First-principles data

Formula; Symmetry; System; experimental value; Functional; Remark; Result
TiSnSe4; No. 10; As_Se (next to 1 Sn and 2 Ti), 1-in-16 replacement; -; PET-OMat-S (machine-learned potential); doubtful: it includes the strain energy of another functional's geometry; substitution energy E_sub 0.8 eV
PdRu3; Pm-3m; (111) surface, 8.7 Å film; -; GGA-PBEsol; -; "mean nearest-neighbour distance 2.587 Å; geometric slab thickness excluding atomic radii 6.603 Å; smallest interatomic separation 2.562 Å"
dhcp Al; P63/mmc; -; Al (Fm-3m): volume 16.41 Å³/atom (diffraction); PW91; -; V/N 17 Å³ per atom
Hf4N3; R3m; neutral N vacancy (site 1 of 3), 28-atom cell; -; r²SCAN; -; density of states within about 0.4 eV of the Fermi energy 0.414 states/eV per atom
BaHg; No. 221; Zn_Hg, 1-in-16 replacement; -; GGA-PBE; -; substitution energy E_sub 0.8 eV
anatase TiO2; I41/amd; V substituting for Ti, under +0.75% of biaxial strain in the (001) plane, 25% V; -; HSEsol; -; "calculated energy separation between the highest filled and lowest empty states 2.369 eV; net spin magnetization integrated over the cell 1 μB; maximum atom-resolved spin moment 0.962 μB"
Ni3GeSi2(001); No. 59; slab thickness = 4.8 Å; -; GGA-PBE; -; calculated band gap 0.0 eV
Zn3Ti2Ge3; No. 12; Li_Zn (next to 6 Ge, 4 Ti and 2 Zn), 1-in-9 replacement; -; DFT-LDA; doubtful: it includes the strain energy of another functional's geometry; substitution energy E_sub -0.1 eV
half-Heusler MgCuBi(110); -; slab thickness = 6.7 Å; -; PBE+D3(BJ); doubtful: it includes the strain energy of another functional's geometry; specific surface energy 1.0 J m⁻²
RhNiAs; No. 129; -; -; optB86b-vdW; -; density of states within about 0.2 eV of the Fermi energy 0.158 states/eV per atom
Mo2CoS4; C2/m; (100) surface, 11.3 Å film; -; GGA-PBE; -; work function Φ 3.8 eV
AgAs2; No. 58; -; -; GGA-PBE; -; V/N 23 Å³ per atom
wurtzite GaN; No. 186; F_i[0], N-rich case, periodic cell with 36 atoms; -; SevenNet-l3i5 (machine-learned potential); -; formation energy 0.2 eV
Sn2SeSO8; -; ultrathin sheet; -; optB88-vdW; doubtful: it includes the strain energy of another functional's geometry; enthalpy of mixing from the two-dimensional end members SnSO4 and SnSeO4 of the same structure type 1.911 meV atom⁻¹
SnGeSTe; No. 160; V_Te[0], 28-atom supercell; -; rev-vdW-DF2; -; "calculated largest energy gap near the Fermi level 0.399 eV; calculated energy separation between the highest filled and lowest empty states 0.000 eV"
Sn2S3Se; No. 156; H_i[0], 24-atom host supercell, chemical potentials taken from the elemental phases; -; PBE+D3(BJ); -; formation energy 0.5 eV
GeSb2SeTe3; No. 8; ultrathin sheet, 1-layer slab; -; rev-vdW-DF2; doubtful; E_vac − E_VBM 4.9 eV
Bi2SSeTe; No. 160; -; -; SevenNet-l3i5+D3(BJ) (machine-learned potential); -; V/N 29 Å³ per atom
TaS2; -; ultrathin sheet; -; r²SCAN; -; density of states within about 0.4 eV of the Fermi energy 0.413 states/eV per atom
In5As2Sb3(11-20); No. 160; slab thickness = 6.7 Å; -; GGA-PBEsol; -; specific surface energy 0.5 J m⁻²
CeTe; Pm-3m; -; -; r2SCAN+D3(BJ); -; magnetization M 0.9 μB per atom
In4GaAlN6; No. 156; -; -; HSE; -; "calculated largest energy gap near the Fermi level 1.269 eV; calculated energy separation between the highest filled and lowest empty states 1.269 eV"
beta-Sn3N4; P63/m; (0001) surface, 6.9 Å film; bulk Sn3N4 (Fd-3m): band gap 1.6 eV (powder, soft X-ray absorption and emission spectroscopy); GGA-PBEsol; -; calculated band gap 0.3 eV
Si3GeO8; C2; -; -; revPBE; -; electron band mass 0.66 m_e
B32 NaIn(001); -; slab thickness = 9.3 Å; -; GGA-PBEsol; -; density of states within about 0.2 eV of the Fermi energy 0.537 states/eV per atom
HfSe2(001); No. 14; slab thickness = 9.9 Å; -; HSE06@PBE; -; electron affinity (EA) 3.9 eV
marcasite FeTe2; Pnnm; (010) surface, 9.4 Å film; -; r²SCAN; doubtful: it includes the strain energy of another functional's geometry; specific surface energy 1.0 J m⁻²
TiNiSi2; Pmn21; -; -; GGA-PBEsol; -; density of states within about 0.2 eV of the Fermi energy 0.371 states/eV per atom
CoPd3Ni2(100); No. 12; slab thickness = 12.8 Å; -; DFT-LDA; -; "density of states within about 0.2 eV of the Fermi energy 1.313 states/eV per atom; spin polarisation of the electronic states near the Fermi level -73.70 %; maximum atom-resolved spin moment 1.979 μB"
Co2Cu3; R-3m; Ni substituting for Co, 7.14% Ni; -; GGA-PBE; -; "density of states within about 0.4 eV of the Fermi energy 0.862 states/eV per atom; spin polarisation of the electronic states near the Fermi level -60.35 %; net spin magnetization integrated over the cell 20.85 μB; maximum atom-resolved spin moment 1.649 μB"
MgCo6Ge6; No. 191; -; -; GGA-PBEsol; -; ΔE_f -0.3 eV atom⁻¹
Nb4S3Se2Te3; No. 6; -; -; HSE; -; calculated band gap 0.0 eV